InGaZnO4 in R3m by PBEsol => lattice constant a 3.318 Å, lattice constant c 25.80 Å, density 6.359 g/cm³, mean distance to the nearest neighbour 1.985 Å, shortest distance from In to its first shell of neighbours 2.190 Å, longest distance from In to its first shell of neighbours 2.196 Å; vs experiment: InGaZnO4 (R-3m): density = 6.1 g/cm³ (single crystal, epitaxial film, X-ray reflectivity)
HfSnGe2O8 in I-4 by PBEsol => lattice constant a 4.834 Å, lattice constant c 10.59 Å, density 7.660 g/cm³, mean distance to the nearest neighbour 1.838 Å, shortest distance from Hf to its first shell of neighbours 2.098 Å, longest distance from Hf to its first shell of neighbours 2.254 Å
orthorhombic ZnSiO3 in Imm2, orthorhombic, -1.2% (100) biaxial strain by PBEsol => lattice constant a 2.769 Å, lattice constant b 10.73 Å, lattice constant c 5.798 Å, density 5.455 g/cm³, mean distance to the nearest neighbour 1.817 Å, shortest distance from O to its first shell of neighbours 1.752 Å; vs experiment: unstrained ZnSiO3 (ilmenite, R-3): density = 5.253 g/cm³ (X-ray density, powder X-ray diffraction)
austenitic GaMnNi2, uniaxial strain ε = -0.75% along [111] by PBEsol => lattice constant a 5.706 Å, density 8.654 g/cm³, mean distance to the nearest neighbour 2.455 Å, shortest distance from Ni to its first shell of neighbours 2.454 Å, longest distance from Ni to its first shell of neighbours 2.476 Å, mean transverse strain 0.164 %; vs experiment: unstrained GaMnNi2 (L2_1, Fm-3m): density = 8.14 g/cm³ (powder, 295 K, X-ray density from cell with a = 5.825 A, X-ray diffraction); unstrained GaMnNi2 (cubic austenite, Fm-3m): a = 5.823 Å
InGa3Al2Sb6 in Cm by PBEsol => lattice constant a 22.76 Å, lattice constant b 4.387 Å, lattice constant c 7.593 Å, density 5.149 g/cm³, mean distance to the nearest neighbour 2.662 Å, β of the conventional cell 109.4 °
GaAlB2N4 in P3m1 by PBEsol => lattice constant a 2.862 Å, lattice constant c 9.453 Å, density 4.318 g/cm³, mean distance to the nearest neighbour 1.646 Å
orthorhombic PdYKO3 in Imm2, orthorhombic by PBEsol => lattice constant a 3.405 Å, lattice constant b 3.926 Å, lattice constant c 12.27 Å, density 5.718 g/cm³, mean distance to the nearest neighbour 2.104 Å
hexagonal YScO3 in P63/mmc, hexagonal, at 9 GPa by PBE => lattice constant a 3.550 Å, lattice constant c 12.35 Å, density 4.482 g/cm³, mean distance to the nearest neighbour 2.150 Å, shortest distance from O to its first shell of neighbours 2.049 Å, longest distance from O to its first shell of neighbours 2.228 Å; vs experiment: YScO3 (perovskite, Pnma) at ambient pressure: density = 4.931 g/cm³ (from unit-cell volume)
K2SbNbO6 in P4/mmm by PBEsol => lattice constant a 3.986 Å, lattice constant c 7.937 Å, density 5.121 g/cm³, mean distance to the nearest neighbour 2.152 Å, shortest distance from O to its first shell of neighbours 1.979 Å, longest distance from O to its first shell of neighbours 1.993 Å
orthorhombic K2GeAs2 in Ibam, orthorhombic, +2% (001) biaxial strain by PBEsol => lattice constant a 7.082 Å, lattice constant b 13.54 Å, lattice constant c 6.518 Å, density 3.196 g/cm³, mean distance to the nearest neighbour 2.856 Å, shortest distance from K to its first shell of neighbours 3.439 Å; vs experiment: K2GeAs2 (Ibam): a = 7.028, b = 13.292, c = 6.548 Å (diffraction, on the paper's own axes)
LaAgW2O8 in C2/m, -1% biaxial strain in the (001) plane by PBEsol => lattice constant a 10.20 Å, lattice constant b 11.02 Å, lattice constant c 7.333 Å, density 7.620 g/cm³, mean distance to the nearest neighbour 1.925 Å, shortest distance from O to its first shell of neighbours 1.779 Å
monoclinic MgGeO3 in C2/m, monoclinic, -2% (001) biaxial strain by PBEsol => lattice constant a 12.38 Å, lattice constant b 2.976 Å, lattice constant c 5.851 Å, density 4.566 g/cm³, mean distance to the nearest neighbour 1.799 Å, shortest distance from Mg to its first shell of neighbours 2.006 Å; vs experiment: unstrained MgGeO3 (ilmenite, R-3): density = 4.97 g/cm³